| Formula | Space group | System | Method | Remark | Result | experimental value |
|---|---|---|---|---|---|---|
| alpha-quartz SiO2 | P3221 | -0.8% biaxial strain in the (0001) plane | r²SCAN | - | atomic volume 12.5 Å³/atom | unstrained SiO2 (P3121): volume = 12.62 Å³/atom (diffraction) |
| 3C-SiC | - | - | PBEsol | - | atomic volume 10.3 Å³/atom | volume = 10.35 Å³/atom (diffraction) |
| hexagonal Mo3NbS8 | #187 | - | r2SCAN+D3(BJ)-ATM | doubtful: it includes the strain energy of another functional's geometry | formation energy -1.10 eV atom⁻¹ | - |
| trigonal CuGaS2 | #156 | (0001) in-plane biaxial strain of -3% | PBEsol | - | lattice parameter along the a axis 3.614 angstrom; lattice parameter c 6.249 angstrom; density ρ 4.637 g cm⁻³ | unstrained CuGaS2 (gallite, I-42d): density = 4.4 g/cm³ (calculated from lattice constants, X-ray cell) |
| hexagonal MgCoIr3O8 | #186 | - | PBE+U | - | largest on-site spin moment 2.660 μ_B | - |
| tetragonal Nb5Ni4As4 | #87 | - | PBE | - | lattice parameter along the a axis 10.23 angstrom; lattice parameter c 3.678 angstrom | - |
| rhombohedral RbBe2BO3F2 | #155 | -2% [0001] uniaxial strain | LDA | - | average electron effective mass 0.54 m₀ | - |
| In7PAs3Sb3 | Imm2 | - | PET-OMAD-S (machine-learned potential) | - | Hill shear modulus 21.70 GPa; polycrystalline Young's modulus (Hill) 56.55 GPa | - |
| tetragonal Ga2AlP3 | #119 | (110) in-plane biaxial strain of +2% | GW (G₀W₀@PBE) | - | theoretical smallest direct gap 2.471 eV | - |
| Hf3Zr2N5 | R-3m | +2% uniaxial strain along [1-100] | LDA | - | theoretical energy gap 0.00 eV | - |
| monoclinic Si2GeN4 | #11 | sheared by +3.6% between the [100] and [010] axes | r²SCAN | - | hole effective mass (harmonic mean over directions) 1.115 m₀; strain energy 3.933 meV/atom; τ 3.131 GPa | - |
| trigonal ZrHf2SSe5 | #156 | -0.5% [0001] uniaxial strain | rVV10 | - | strain energy 0.084 meV/atom; σ_uniaxial (tensile > 0) -0.217 GPa | - |
| rhombohedral HAlO2 | #160 | - | PBEsol | - | theoretical energy gap 5.80 eV | - |
| fcc Pd | - | - | GFN1-xTB (tight binding) | - | Hill shear modulus 12.65 GPa; polycrystalline Young's modulus (Hill) 36.91 GPa; elastic tensor component C11 154.9 GPa; elastic tensor component C12 147.1 GPa; elastic tensor component C44 26.29 GPa; Poisson's ratio (Hill) 0.459 | shear modulus = 43 GPa (polycrystal, 298 K, coarse-grained, ultrasonic), Young's modulus = 112 GPa, C11 = 227 GPa (cubic, single crystal, 298 K, adiabatic), C12 = 176 GPa (single crystal, 300 K), C44 = 71.2 GPa (0 K, low-temperature limit), Poisson's ratio = 0.39 (fcc, 298 K, annealed) |
| BaAlSi | P-6m2 | -1.5% biaxial strain in the (0001) plane, other dimensions held | r²SCAN | without LO-TO splitting | top zone-centre optical mode 444 cm^-1 | - |
| orthorhombic ordered Ta0.5Nb0.5Sb | #44 | - | LDA | - | atomic volume 20.4 Å³/atom | - |
| InGaSb2 | P3m1 | +2% uniaxial strain along [11-20], other dimensions held | PBE+D3 | - | min. optical phonon freq. at Γ (imag. as negative) 59.97 cm^-1 | - |
| orthorhombic MgSiO3 | #72 | - | LAK | - | theoretical smallest direct gap 5.027 eV | MgSiO3 (enstatite, Pbca): band gap = 8.8 eV (300 K, normal-incidence specular reflectance) |
| tetragonal KMnAs | #129 | - | PET-OMat-S (machine-learned potential) | - | bulk elastic modulus 16 GPa | - |
| Ba2HfZrO6 | P4/mmm | -0.8% biaxial strain in the (110) plane | PBEsol | doubtful | hole effective mass (harmonic mean over directions) 1.200 m₀ | - |
| monoclinic InGa6AlN8 | #8 | ε = +3% along [100], all other strain components zero | PBEsol | - | hole effective mass (harmonic mean over directions) 0.477 m₀; strain energy 10.89 meV/atom; σ_uniaxial (tensile > 0) 9.930 GPa | - |
| cubic Ce3Ga | #221 | - | PBEsol | doubtful | electronic density of states near the Fermi level (within about 0.2 eV) 3.130 states/eV per atom; largest on-site spin moment 0.256 μ_B | - |
| tetragonal PbSe | #139 | - | LDA | - | atomic volume 27.1 Å³/atom | PbSe (Fm-3m): volume = 28.45 Å³/atom (120 K, diffraction) |
| orthorhombic ordered CdS0.75Se0.25 | #38 | - | PBE | - | longest Cd bond length in the first coordination shell 2.660 angstrom | - |
| monoclinic TiSiO4 | #3 | ε = +2.25% along [010], all other strain components zero | rigid-ion Morse (force field) | - | strain energy 1.245 meV/atom; σ_uniaxial (tensile > 0) 1.157 GPa | - |
| orthorhombic InNbO4 | #65 | (010) in-plane biaxial strain of +1.2% | PBE | - | atomic volume 13.0 Å³/atom | unstrained InNbO4 (P2/c): volume = 11.96 Å³/atom (diffraction) |
| orthorhombic ordered W0.25Mo0.75 | #51 | +2.4% [001] uniaxial strain | PBEsol | - | lattice parameter along the a axis 3.124 angstrom; cell parameter along the b axis 4.390 angstrom; lattice parameter c 9.084 angstrom; density ρ 12.57 g cm⁻³; mean nearest-neighbor separation 2.694 angstrom; shortest W–X distance (X in the first shell) 2.694 angstrom | - |
| rhombohedral CoAgCu4 | #166 | - | MACE-MPA-0 (machine-learned potential) | doubtful: it relaxed to a cell whose proportions differ from the given one's by over 8% | min. optical phonon freq. at Γ (imag. as negative) 94.19 cm^-1 | - |
| CuPt-ordered GaSb0.5As0.5 | #160 | - | LDA | - | electronic density of states near the Fermi level (within about 0.2 eV) 0.039 states/eV per atom | - |
| tetragonal NaLaZr2O6 | #123 | at 6 gigapascals | SevenNet-0 (machine-learned potential) | - | atomic volume 13.9 Å³/atom | - |
| orthorhombic In2TeN | #40 | - | LDA | - | hole effective mass (harmonic mean over directions) 0.620 m₀ | - |
| Al4C2Ge | R3m | at 3 GPa | PBE | - | lattice parameter along the a axis 3.203 angstrom; lattice parameter c 33.53 angstrom; density ρ 3.422 g cm⁻³; mean nearest-neighbor separation 2.119 angstrom | - |